Calculated properties

According to DFT-r2SCAN, Na2Sc2B2TeO10 in P21/c has a magnetic moment of 0.00 μB/atom.
At the DFT-r2SCAN level, TiAl3-type VPt3 shows a magnetic moment of 0.00 μB/atom. Experiment gives VPt3 (I4/mmm) a saturation moment per atom of 0.025 μB (4.2 K, high-field magnetization to 150 kOe).
According to r2SCAN+rVV10, the (101) surface of In4Sb2S9 in P21/m has an ionization potential of 5.45 eV.
At the DFT-r2SCAN level, SrTa2Sb2O9 in Fmm2 shows a depth of the self-trapped hole's level of 1.82 eV and a hole self-trapping energy of 0.71 eV.
At the rev-vdW-DF2 level, the (001) surface of Nb5Te2 in I4/mmm shows a work function of 4.12 eV.
At the r2SCAN+rVV10 level, NdZnSbO in P4/nmm (remark: 4f moments left out) shows a magnetic moment of 0.00 μB/atom.
According to DFT-r2SCAN, Nd5SiTe5 in C2/m has a shear modulus of 30 GPa and a Young's modulus of 75 GPa.
According to DFT-r2SCAN, alpha-magnesium silver antimonide has a calculated least direct gap of 0.63 eV.
At the DFT-r2SCAN level, L12 Cu3Au shows a formation energy of -0.04 eV/atom. Experiment gives it a formation enthalpy of -28.45 kJ/mol, or -0.07372 eV/atom (quoted from Orr).
According to band alignment in G0W0 (on r2SCAN's bands), the (010) surface of BeGeN2 in Pna21 has an ionisation energy by G0W0 of 7.60 eV and an electron affinity by G0W0 of 2.05 eV.
At the DFT-PBEsol level, the (011) surface of Sr2CuGeSi2 in Fmmm shows a work function of 2.48 eV.
According to r2SCAN0, pyrophanite (manganese titanate) has a calculated band gap of 4.86 eV.
According to DFT-r2SCAN, Ba2WO5 in Pnma has a magnetic moment of 0.00 μB/atom.
At the r2SCAN+D4 level, NdB in Cmcm shows a shear modulus of 29 GPa and a Young's modulus of 75 GPa.
At the DFT-r2SCAN level, Sr4Ti3O10 in I4/mmm shows a density of 5.06 g/cm³, an energy above competing phases of -1 meV/atom and a cohesive energy of 6.32 eV/atom.
At the DFT-r2SCAN level, the (130) surface of Hg3TeSe2 in Imm2 shows a surface energy of 0.13 J/m2.